Task: estimate the GGA-PBEsol result for Ag<sub>4</sub>Sc (I4/m) (at 6 GPa).
Answer: volume per atom 16.4 Å³ per atom
Experiment gives Ag4Sc (I4/m) at ambient pressure a volume of 17.58 Å³/atom (diffraction).

Task: estimate the r²SCAN result for Hg4SSeTe2 (P3m1).
Answer: volume per atom 31.7 Å³ per atom

Task: estimate the GGA-PBE result for ordered Si<sub>2.25</sub>Ge<sub>0.75</sub>N<sub>4</sub> (P1) (-0.5% biaxial strain in the (100) plane).
Answer: volume per atom 11.1 Å³ per atom

Task: estimate the MACE-MPA-0 (machine-learned potential) result for ordered Ta<sub>0.75</sub>Nb<sub>0.25</sub>C (P2/m).
Answer: volume per atom 11.3 Å³ per atom

Task: estimate the CHGNet 0.3.0 (machine-learned potential) result for HfWO<sub>4</sub> (Pmn2<sub>1</sub>) (remark: doubtful: it relaxed to a cell whose proportions differ from the given one's by over 8%).
Answer: volume per atom 12.6 Å³ per atom

Q: What does GGA-PBE give for carborundum (P3m1)?
A: The volume per atom is 10.8 Å³ per atom.
Experimentally, SiC (R3m) has a volume of 10.36 Å³/atom (diffraction).

Q: What does LAK give for B1 sodium bromide?
A: The volume per atom is 25.3 Å³ per atom.
Experimentally, it has a volume of 26.64 Å³/atom (diffraction).

Task: estimate the GGA-PBEsol result for GaCuPCl (R3m) (+1.5% uniaxial strain along [0001]).
Answer: volume per atom 20.3 Å³ per atom

Task: estimate the GGA-PBEsol result for NiSi2 (Fm-3m).
Answer: volume per atom 13.0 Å³ per atom
Experimentally, it has a volume of 13.17 Å³/atom (diffraction).

Task: estimate the GGA-PBEsol result for Sn<sub>5</sub>Li<sub>13</sub> (P-3m1) (-0.8% uniaxial strain along [1-100]).
Answer: volume per atom 17.4 Å³ per atom
Experimentally, unstrained Sn5Li13 (P-3m1) has a volume of 18.20 Å³/atom (diffraction).

Task: estimate the PET-MAD-S 1.6 (machine-learned potential) result for Mo<sub>5</sub>Nb<sub>3</sub>N<sub>8</sub> (Cm) (-0.8% uniaxial strain along [100]).
Answer: volume per atom 10.4 Å³ per atom

Q: What does GGA-PBEsol give for cadmium(II) chloride (P4<sub>2</sub>/mnm)?
A: The volume per atom is 24.7 Å³ per atom.
Measurements on CdCl2 (R-3m) find a volume of 24.94 Å³/atom (diffraction).